DFT results

WMoC (I-4m2, no. 119), under uniaxial strain of -0.8% in the [110] direction / GGA-PBEsol / length of lattice vector a: 4.262 Å / length of lattice vector c: 8.003 Å / mass per unit volume: 13.33 g/cc / nearest-neighbor distance averaged over all atoms: 2.072 Å / shortest W nearest-neighbour distance: 2.056 Å / longest W–X distance (X = first-shell neighbor): 2.132 Å
FePdNi (Imm2, no. 44) / GGA-PBEsol / magnetization M: 1.2 μ_B/atom
cubic SrTiO3 (Pm-3m), -1% biaxial strain in the (111) plane / rigid-ion Morse (force field) / V/N: 12 Å^3/atom [experiment: unstrained SrTiO3 (Pm-3m): volume = 11.85 Å³/atom (diffraction)]
ordered Hg0.5Zn0.5Se (P3m1, no. 156), (0001) biaxial strain, ε_∥ = +1%, ε_⊥ = 0 / GGA-PBEsol / strain energy: 1.735 meV atom⁻¹ / average in-plane normal stress (+ tensile, − compressive): 1.168 GPa
Pd (Fm-3m) / LDA / B_0: 235 GPa [experiment: bulk modulus = 182 GPa (293 K)]
SnGe2N4 (R3m), +1.2% shear strain between [1-100] and [11-20] / GGA-PBEsol / nearest-neighbor distance averaged over all atoms: 1.979 Å / shortest N nearest-neighbour distance: 1.917 Å / longest N–X distance (X = first-shell neighbor): 2.140 Å
BaSrRu2O6 (P4/mmm) / GGA-PBEsol / magnetization M: 0.3 μ_B/atom
Mg2PtO4 (Imma, no. 74), under uniaxial strain of -0.75% in the [001] direction / LDA / conduction-band effective mass: 0.71 mₑ
SrBi2TiO6 (P4/mmm, no. 123) / r²SCAN / density of states within about 0.2 eV of the Fermi energy: 0.140 states/eV per atom / spin polarization ratio near the Fermi energy: -1.30 % / highest spin moment of any atom: 1.812 μB
IrNi3Si8 (R-3m, no. 166), under biaxial strain of +2.4% in the (0001) plane / GFN1-xTB (tight binding) / strain energy: 7.156 meV atom⁻¹ / average in-plane normal stress (+ tensile, − compressive): 2.825 GPa
RuFeS4 (P2/m, no. 10) / MACE-MPA-0 (machine-learned potential) / softest optical mode frequency at q = 0 (negative if unstable): 152.8 cm-1
gamma-Si3N4 (Fd-3m), +0.75% biaxial strain in the (001) plane / r²SCAN / conduction-band effective mass: 0.38 mₑ [experiment: Si3N4 (amorphous): electron mass = 0.5 m_e (film, approximate value)]